Q: What does PBE+D3(BJ) give for trigonal HfMoS3Te [P3m1]?
A: The density ρ is 6.780 g/cm^3, the average distance from each atom to its closest neighbor is 2.532 Å, the lattice parameter a is 3.322 Å, the c-axis lattice parameter is 12.77 Å and the ⟨d⟩ from the Hf site to its 3 NNs is 2.467 Å.

Task: estimate the PBE result for hexagonal CdS [P63/mmc].
Answer: average volume per atom 21.1 Å^3/atom
As measured, CdS (F-43m) has a volume of 24.81 Å³/atom (diffraction).